1. delafossite CuScO2 in R-3m: r2SCAN calculated smallest direct gap 2.513 eV; vs experiment: optical gap = 3.88 eV (3-layer polytype, powder, UV-vis absorption spectra)
2. orthorhombic ZnCl₂, uniaxial [010] strain of -0.8%: PBEsol calculated smallest direct gap 4.013 eV